Simulation summary

Compound; Symmetry; Method; Remark; Result; experiment
Rb3HgCl5; I4/mcm; r2SCAN+rVV10; -; "⟨V_Bader⟩(Rb) 27.4 Å3; ⟨V_Bader⟩(Hg) 23.9 Å3; ⟨V_Bader⟩(Cl) 33.9 Å3"; -
K₃Er₂SbTe₆; No. 12; r2SCAN+rVV10 shifted to the HSE06 gap; 4f levels left out; "calculated optical absorption onset relative to E_g 0.11 eV; energy at which direct absorption first reaches 10 per micrometre 2.62 eV; direct-transition absorption coefficient α(589 nm) 0.00 per μm; ideal solar cell efficiency for a 0.5 μm thick absorber with direct absorption only 10.0 %"; -
GdCu₂ScO₄; No. 164; r2SCAN; -; effective mass of electrons 1.40 m_0; -
C5H6N2S; C2/c; r2SCAN+rVV10; -; mean atomic volume 10 Å3/atom; volume = 10.63 Å³/atom (293 K, diffraction)
Ba₆PdAg; No. 163; r2SCAN; -; calculated bandgap energy 0.0 eV; -
NbS₂; No. 1; r2SCAN+rVV10; -; minimum niobium–sulfur bond distance d_min 2.47 Å; -
Sr₂PtBr₈; No. 12; r2SCAN+rVV10 shifted to the HSE06 gap; -; "calculated optical absorption onset relative to E_g 0.24 eV; energy at which direct absorption first reaches 10 per micrometre 2.72 eV; direct-transition absorption coefficient α(589 nm) 0.00 per μm; ideal solar cell efficiency for a 0.5 μm thick absorber with direct absorption only 12.6 %"; -
MgRuPtAl; No. 216; r2SCAN; -; "unscreened plasma energy of the conduction electrons 6.19 eV; lowest plasmon energy 8.47 eV; plasmonic figure of merit −ε′/ε″ at 633 nm 0.10; α_s (opaque sample) 41 %; fraction of daylight transmitted by a 10-nm-thick film 31 %; mean imaginary part of the interband dielectric function from 800 to 2500 nm 14"; -
Na₃Ba₃SbAs₂; No. 189; r2SCAN+rVV10; -; "distance to the convex hull 1 meV atom⁻¹; cohesive energy 3.19 eV atom⁻¹; density ρ 4.44 g/cm³; ΔH_f (incl. SOC) -1.077 eV atom⁻¹"; -
Y₃CuAl₃Ge₂; No. 189; r2SCAN; -; "N_4d(E_F) of Y in states/(eV·Y atom) 0.57; N_3d(E_F) of Cu in states/(eV·Cu atom) 0.15; N_3p(E_F) of Al in states/(eV·Al atom) 0.21; N_4s(E_F) of Ge in states/(eV·Ge atom) 0.019; N_4p(E_F) of Ge in states/(eV·Ge atom) 0.25"; -
Ag₁₃Ga₅; No. 6; r2SCAN; -; mean atomic volume 17 Å3/atom; -
La₁₂GaSi₅; No. 71; r2SCAN; -; "5d orbital population per La atom (occupied states) 2.2; DOS-weighted average of E − E_F over occupied La 5d states -1.42 eV; 4f orbital population per La atom (occupied states) 0.1; DOS-weighted average of E − E_F over occupied La 4f states -1.14 eV; 4s orbital population per Ga atom (occupied states) 1.3; DOS-weighted average of E − E_F over occupied Ga 4s states -5.55 eV"; -
6H-ZnS; No. 186; GW (G0W0@r2SCAN); -; "calculated direct gap E_g^dir 3.69 eV; Z(VBM) 0.78; Z(CBM) 0.81; calculated E_g^SOC 3.67 eV; calculated lowest direct energy gap with spin–orbit effects 3.67 eV"; band gap = 3.84 eV (6H)
MgIn2Ga6; P6/mmm; r2SCAN; -; calculated bandgap energy 0.0 eV; -
FrCs₈; No. 139; r2SCAN; -; density of states at the Fermi level 1.29 per eV per atom; -
K₃NbO(PO₄)₂; No. 14; HSE06; -; "calculated direct gap E_g^dir 4.69 eV; calculated E_g^SOC 4.69 eV"; -
Na3PuV2S6; C2/m; r2SCAN; -; "6d orbital population per Pu atom (occupied states) 2.4; 5f orbital population per Pu atom (occupied states) 5.1; DOS-weighted average of E − E_VBM over occupied Pu 5f states -1.53 eV; 3d orbital population per V atom (occupied states) 3.6; DOS-weighted average of E − E_VBM over occupied V 3d states -1.65 eV; 3p orbital population per S atom (occupied states) 4.8"; -
MgPd2Sb2; Pmmn; r2SCAN; -; "hyperbolic window width 0.00 eV; mean imaginary part of the interband dielectric function from 800 to 2500 nm 42"; -
Rb₇Mn₁₂Sb₁₂; No. 12; r2SCAN+rVV10; -; mean atomic volume 30 Å3/atom; volume = 30.92 Å³/atom (173 K, diffraction)
Sr₃MgZn₂; No. 123; r2SCAN; -; "C11 42.3 GPa; C12 15.8 GPa; C13 17.9 GPa; C33 35.8 GPa; C44 21.7 GPa; C66 19.6 GPa"; -
PdAgAu₆; No. 123; r2SCAN; -; "⟨V_Bader⟩(Pd) 15.5 Å3; ⟨V_Bader⟩(Ag) 15.0 Å3; ⟨V_Bader⟩(Au) 17.8 Å3"; -
Sr₂CoWO₆; No. 14; r2SCAN+U; -; "valence-band hole effective mass at an angle of 4° to c 5.1 m_0; m_h* along b 7.5 m_0; valence-band hole effective mass at an angle of 4° to the reciprocal axis a* 38 m_0"; -
TlScGeBr₆; No. 149; r2SCAN+rVV10; -; "electron density-of-states effective mass 13 m_0; effective DOS N_c (T = 300 K) 1.1e+21 cm^-3; gap to the next-higher conduction band 0.00 eV; hole effective mass m_p* 2.0 m_0; hole density-of-states effective mass 1.9 m_0; effective valence band density of states (300 K) 6.7e+19 cm^-3"; -
ZnSb; No. 44; r2SCAN+rVV10; -; "3d orbital population per Zn atom (occupied states) 10; DOS-weighted average of E − E_F over occupied Zn 3d states -7.31 eV; 5s orbital population per Sb atom (occupied states) 1.8; DOS-weighted average of E − E_F over occupied Sb 5s states -9.24 eV; 5p orbital population per Sb atom (occupied states) 4.0; DOS-weighted average of E − E_F over occupied Sb 5p states -2.63 eV"; -
ScHCl; R-3m; r2SCAN+rVV10; -; "reflectivity (450 nm) 42 %; reflectivity (550 nm) 31 %; reflectivity (633 nm) 34 %; reflectivity (650 nm) 35 %"; -
Hf₃GaC; No. 63; r2SCAN; -; "unscreened plasma energy of the conduction electrons 4.24 eV; minimum unscreened plasma energy over polarizations 2.89 eV; lowest plasmon energy 18.58 eV; α_s (opaque sample) 50 %; fraction of daylight transmitted by a 10-nm-thick film 29 %; hyperbolic window width 0.00 eV"; -
Sr2InGa3; Cm; r2SCAN; -; "average partial charge on strontium by Bader partitioning 1.31 e; average partial charge on indium by Bader partitioning -0.62 e; average partial charge on gallium by Bader partitioning -0.66 e"; -
ordered BaMg₂.₅Zn₁.₅; No. 72; r2SCAN; -; "⟨V_Bader⟩(Ba) 31.1 Å3; ⟨V_Bader⟩(Mg) 17.2 Å3; ⟨V_Bader⟩(Zn) 42.6 Å3"; -
Ti6TaCo5; Immm; r2SCAN; -; "minimum titanium–cobalt bond distance d_min 2.56 Å; minimum titanium–tantalum bond distance d_min 2.66 Å"; -
ordered W₅Ge₀.₅Si₂.₅; No. 97; r2SCAN; -; "minimum germanium–silicon bond distance d_min 2.48 Å; nearest-neighbour W–W distance 2.48 Å; minimum tungsten–silicon bond distance d_min 2.54 Å"; -
C₂₁H₁₄ClNO; No. 2; r2SCAN+rVV10; -; "⟨V_Bader⟩(C) 10.6 Å3; ⟨V_Bader⟩(H) 6.7 Å3; ⟨V_Bader⟩(O) 17.9 Å3; ⟨V_Bader⟩(N) 11.1 Å3; ⟨V_Bader⟩(Cl) 31.7 Å3"; -
Y₂ZrFe₉; No. 166; r2SCAN; -; net magnetic moment μ 1.6 μB per atom; -